Simulation summary

formula; symmetry; case; method; remark; calculated band gap [eV]; lab value
InCuAg2; P3m1; -; DFT (PBEsol); -; 0.00; -
sodium carbide (NaC); I41/acd; -; DFT (PBEsol); -; 3.26; -
NbTaN2; Imm2; (1 0 0)-oriented surface, 10.1 Å thick film; HSE06 hybrid DFT; doubtful: the step to a band edge, which was taken from another method's bands, may not hold here; 0.00; -
Ag2Li7N3; R-3m; -; HSE06 hybrid DFT; -; 1.52; -
Zn3MgO4; Cm; -; DFT (PBEsol); -; 1.23; Zn3MgO4 (alloy, P63mc): band gap = 3.83 eV (film, optical absorption)
NiAs-type magnesium telluride; -; -; DFT-LDA; -; 0.66; MgTe (phase not stated): band gap = 3.49 eV
Ge5Si; I-4m2; (1 0 0)-oriented surface, 6.1 Å slab, dangling bonds saturated with H; DFT-LDA; -; 1.24; -
In4AsP3; P-43m; -; r2SCAN+rVV10; -; 0.81; -